Simulation summary

At the r²SCAN level, Sr2LiSi in Amm2 shows an electron-phonon coupling constant λ of 0.541 and an electron mean free path λ (300 K) of 2.957 nm.

At the PBEsol level, cubic tantalum carbide ([110] axis strained uniaxially by +1.5%) shows an electron-phonon coupling constant λ of 0.789 and an electron mean free path λ (300 K) of 4.537 nm. In the lab, unstrained TaC (rock salt, Fm-3m) shows an electron–phonon coupling constant of 0.65 (powder, by McMillan's formula, specific heat and Tc with McMillan formula).